Computed values

tetragonal Mg1 Ni1 O2 in I41/amd, -1% biaxial strain parallel to (001) by DFT-PBEsol (remark: not the ground state) → lowest zone-center optical phonon frequency (negative if imaginary) 188.3 cm^-1
tetragonal Cu1 La1 Y2 in P4/mmm by DFT (r2SCAN) → theoretical energy band gap 0.00 eV
tetragonal Mn1 Sn1 Zn1 in P4/nmm by hybrid DFT (HSE06) (remark: not the ground state) → elastic stiffness coefficient c13 33.94 GPa, elastic stiffness coefficient c33 146.5 GPa, elastic stiffness coefficient c44 24.51 GPa, largest local spin magnetic moment μ_spin 4.269 Bohr magnetons, νH 0.266, vL (polycrystal) 3.897 km/s
inverse perovskite Sr3NSb by GAM → volume per atom 29.5 Å^3/atom
ZrSiO4 in P4/nbm by DFT-PBEsol → lowest zone-center optical phonon frequency (negative if imaginary) 167.9 cm^-1, κl,avg (300 K) 14.28 W/m·K, κ_lat ⊥ c at 300 K 12.78 W/m·K, lattice thermal conductivity parallel to c (300 K) 17.30 W/m·K, κl,avg (300 K, no isotope scattering) 14.58 W/m·K; vs experiment: ZrSiO4 (zircon, I41/amd): thermal conductivity 6.1 W/(m K) (ceramic), thermal conductivity 4.01 W/(m K) (single crystal, in the basal plane, 318.7 K, natural crystal with some impurity), thermal conductivity 4.8 W/(m K) (along c, 298 K)
tetragonal Ag1 B1 O4 Zn2 in I-42m by DFT-PBEsol → hole effective mass (harmonic mean over directions) 1.422 mₑ, Voigt–Reuss–Hill shear modulus 44.47 GPa, polycrystalline Young's modulus (Hill) 122.3 GPa, elastic stiffness coefficient c11 236.3 GPa, elastic stiffness coefficient c12 164.3 GPa
CaZn4Se4Te in Imm2 by hybrid DFT (HSE06) → theoretical smallest direct gap 2.036 eV
tetragonal As1 Cd2 I1 in I-42d by PET-MAD-S 1.6 (machine-learned potential) → volume per atom 34.1 Å^3/atom
tetragonal Ge1 Mg1 Rb2 Te4 in I-42m, +0.8% biaxial strain parallel to (100) by DFT-PBEsol (remark: doubtful) → direction-averaged optical dielectric constant 6.965, n∞ (orientational average) 2.639
Ti2HgCl4 in C2/m by DFT (LDA) → enthalpy of formation -1.54 eV atom⁻¹
trigonal ordered Hf0.5Ti0.5SeTe in P-3m1 by r²SCAN+D3(BJ) → density of states N(E) averaged over approximately EF ± 0.2 eV 0.408 states/eV per atom
trigonal Hg2 Se3 Zn1 in P3m1, external pressure of 2 GPa by DFT-PBEsol → volume per atom 25.7 Å^3/atom
trigonal Lu1 Mg1 Ni2 P2 in P-3m1 by DFT (r2SCAN) → resistivity ρ at 300 K 16.4 μΩ·cm
cubic Au1 Ga1 Li1 Sc1 in F-43m by mBJ → hole effective mass (harmonic mean over directions) 0.415 mₑ
orthorhombic ordered TlOCl0.5I0.5 in Pmm2, +2.4% biaxial strain parallel to (001) by r²SCAN+D3(BJ) → total energy per atom referenced to zero strain 9.156 meV per atom, average in-plane stress (σxx + σyy)/2 (tensile > 0) 2.558 GPa
orthorhombic Al2 Cd1 Se4 in Cccm by DFT (LDA) (remark: doubtful: it includes the strain energy of another functional's geometry) → enthalpy of formation -0.63 eV atom⁻¹
rhombohedral Pb3 S3 Te2 Zn2 in R3m, same cell size and shape as Pb3Cd2S3Te2 by HSE03+SOC (remark: doubtful: the cells may differ in a second way, such as a distortion that only some of them made, so their differences needn't come from the stated change) → theoretical energy band gap 0.32 eV
orthorhombic Mg2 S1 Se2 Zn1 in Cmc21 by DFT-PBEsol → volume per atom 23.6 Å^3/atom
tetragonal Mn5 Sb1 Te2 in I4/mmm by rVV10 → net magnetization 1.30 μ_B/atom
monoclinic Cu2 Hg1 Se1 Si1 Te3 in Cm by hybrid DFT (HSE06) → enthalpy of formation -0.28 eV atom⁻¹
orthorhombic ordered CdS0.5Se0.25Te0.25 in Amm2 by TASK → hole effective mass (harmonic mean over directions) 0.379 mₑ
orthorhombic Fe2 Re2 Sc1 Ti1 in Imm2 by LDA (VWN) → net magnetization 0.48 μ_B/atom
tetragonal ordered Pt4CuZn0.5Hg0.5 in I4/mmm by hybrid DFT (HSE06) → volume per atom 14.9 Å^3/atom
orthorhombic ordered Ba2Si0.5Ge0.5O4 in Pmn21, external pressure of 16 GPa by PET-OMat-S (machine-learned potential) → volume per atom 14.5 Å^3/atom
HfSe2 in R-3m, +3% biaxial strain in the (0001) plane by DFT (LDA) → theoretical smallest direct gap 1.152 eV; vs experiment: unstrained HfSe2 (1T, P-3m1): smallest direct gap 2.02 eV (reflectivity)
hexagonal Br2 I1 Li1 in P63/mmc by DFT (LDA) → enthalpy of formation -1.24 eV atom⁻¹
tetragonal ordered Mg0.5Cd0.25Zn0.25Te in P-4m2 by rMS-RPBEl → theoretical energy band gap 1.73 eV
tetragonal Ca1 Ni3 Sc2 in P4/mmm by PET-OMat-S (machine-learned potential) → volume per atom 17.2 Å^3/atom
monoclinic Cu2 Hg1 In2 S4 Se1 in Cm by DFT (r2SCAN) → enthalpy of formation -0.55 eV atom⁻¹
orthorhombic Ge3 Pd5 Pt1 in Amm2 by hybrid DFT (HSE06) → density of states N(E) averaged over approximately EF ± 0.4 eV 0.177 states/eV per atom, ΔH_mix relative to Pt2Ge (P-62m) and Pd2Ge (P-62m) -19.21 meV per atom
orthorhombic F2 Ge1 in P212121 by hybrid DFT (HSE06) → theoretical energy band gap 5.25 eV
tetragonal Ag2 Cu2 Te4 Ti1 in I-42m by DFT-PBEsol → enthalpy of formation -0.25 eV atom⁻¹